strontium carbonate (SrCO3) (R3m) by revTPSS -> electron band mass 0.79 m_e
CGeSn (P3m1) by GGA-PBEsol -> density 5.970 g/cm^3, average nearest-neighbor distance 2.149 Å, unit-cell parameter a 3.685 Å, unit-cell parameter c 19.24 Å, mean distance d_avg of the 4 nearest atoms from the C site 2.149 Å
MgZrRuRh (F-43m) by HSEsol -> DOS within ~0.2 eV of E_F 0.464 states/eV per atom, mean magnitude of the group velocity on the Fermi surface 6.774 10⁵ m/s, modulus of rigidity (Hill average) 82.24 GPa, Young's modulus (Voigt–Reuss–Hill average) 213.6 GPa, stiffness matrix element C11 298.5 GPa, stiffness matrix element C12 115.7 GPa
AgBaInZn (R3m) by HSE06 -> calculated VBM–CBM gap 0.0 eV
tungsten ditelluride (WTe2) (R3m), +1.5% biaxial strain in the (0001) plane by LDA -> cell volume per atom 25 Å³ per atom
Cd2MgSe4Zn (Pm), at 1 GPa by HSE06 -> calculated smallest valence-to-conduction band gap at the same k-point 2.135 eV
LaPRh (I4_1md) by PET-OMat-S (machine-learned potential) (remark: without LO-TO splitting) -> highest-frequency Γ mode without LO–TO splitting 313 cm⁻¹
C6CrSi2W3 (P3m1) by MACE-MPA-0 (machine-learned potential) -> lowest ω_opt(Γ) (< 0 if imaginary) -26.16 cm⁻¹
AgCu5Si (P4/mmm), on the lattice of Pd5AgSi by GGA-PBEsol -> DOS within ~0.2 eV of E_F 0.397 states/eV per atom
Br3H2IK2 (P3m1) by r²SCAN -> density 2.400 g/cm^3, average nearest-neighbor distance 2.128 Å, unit-cell parameter a 5.196 Å, unit-cell parameter c 13.23 Å, average distance between each Br atom and its closest neighbour 1.685 Å, average distance between each I atom and its closest neighbour 1.951 Å
AcRb2S3TeY (Pm) by r²SCAN -> density 4.494 g/cm^3, average nearest-neighbor distance 3.001 Å, unit-cell parameter a 7.574 Å, lattice parameter b 4.380 Å, unit-cell parameter c 8.361 Å, lattice parameter β (conventional cell) 108.8 deg
MoTa3 (P4/mmm) by r²SCAN+D3(BJ)-ATM+SOC -> cell volume per atom 17 Å³ per atom
Ag5Ba2LaSSe5 (Cm), +1% biaxial strain in the (010) plane by GGA-PBEsol (remark: doubtful) -> average ε_∞ 8.452, long-wavelength index of refraction (isotropic average) 2.907
CdF6NaRb (P312), +1.5% shear strain between [11-20] and [0001] by r²SCAN (remark: without LO-TO splitting) -> highest-frequency Γ mode without LO–TO splitting 457 cm⁻¹
mercury sulfide (HgS) (P4_2/mnm) by GGA-PBEsol -> cell volume per atom 27 Å³ per atom; vs expt.: HgS (F-43m): volume 25.05 Å³/atom (diffraction)
Ag2Br2HgI2 (P1) by mTASK -> hole eff. mass (directional harmonic avg.) 0.861 m_e